DFT results

Formula & Space group & System & experiment & Theory & Calculated band gap E$_g$ [eV] \\
\hline
CsB$_3$O$_5$ & #19 & - & optical gap 7.42 eV (absorption edge) & r²SCANh & 7.00 \\
Na$_2$ZnGe$_2$Se$_6$ & #140 & on the r2SCAN+rVV10 structure & Na2ZnGe2Se6 (tetragonal): band gap 2.36 eV & r²SCAN0 & 3.11 \\
EuZn$_2$P$_2$ & #164 & - & - & rev-vdW-DF2 & 0.00 \\
Hg3Se2Br2 & C2/m & on the r2SCAN+rVV10 structure & band gap 2.22 eV (direct) & HISS & 2.74 \\
Ca10Ge16B6O51 & Pba2 & on the r2SCAN structure & - & G₀W₀@HSE06 & 6.58 \\
K3Ta2AsSe11 & Cc & on the r2SCAN+rVV10 structure & - & HSE06 with spin-orbit coupling & 1.92 \\
beta-Ga2O3 & C2/m & on the r2SCAN structure & band gap 4.6 eV (β) & GLLB-SC & 4.63 \\
Na$_6$Si$_3$OS$_8$ & #14 & on the r2SCAN structure & Na6Si3OS8 (monoclinic): band gap 3.57 eV & B3LYP & 4.94 \\
weissbergite (TlSbS$_2$) & - & on the r2SCAN+rVV10 structure & band gap 1.54 eV (300 K, indirect, electroabsorption) & hybrid DFT (HSE06) & 1.88 \\
BaFeF$_4$ & #36 & - & - & r²SCAN+U & 3.35 \\
tetragonal CsAuI$_3$ perovskite & - & - & optical gap 1.31 eV (distorted perovskite, optical reflectivity) & vdW-DF3-opt2 & 0.34 \\
La$_2$ZrS$_5$ & #62 & on the r2SCAN structure & - & evGW0 & 2.48 \\
CsBi$_4$Te$_6$ & #12 & - & band gap 0.1 eV (approximate value) & HSE06+D3 & 0.64 \\
RuO2 & P42/mnm & - & band gap 0 eV (rutile, metallic, no gap) & vdW-DF2 & 0.00 \\
scheelite-type BaMoO$_4$ & - & on the r2SCAN structure & band gap 4.43 eV (Urbach fit of absorption edge) & QSGW with the vertex & 7.31 \\
Ca5(PO4)3F & P63/m & - & - & r²SCANh & 7.33 \\